compound  space group  case  measured  theory  result
PdAgSn<sub>6</sub>  R-3  on the lattice of NiAgSn6  -  GGA-PBEsol  average DOS within approximately ±0.2 eV of the Fermi level 0.417 states/eV per atom
UGe<sub>2</sub>  Cmmm  +4.5% biaxial strain in the (100) plane, other dimensions held  unstrained UGe2 (orthorhombic, Cmmm): ordered moment = 1.48 μB (for U)  HSE06 hybrid DFT  average DOS within approximately ±0.2 eV of the Fermi level 0.439 states/eV per atom; spin polarisation of the electronic states near the Fermi level 6.80 %; largest atomic spin magnetic moment 1.851 Bohr magnetons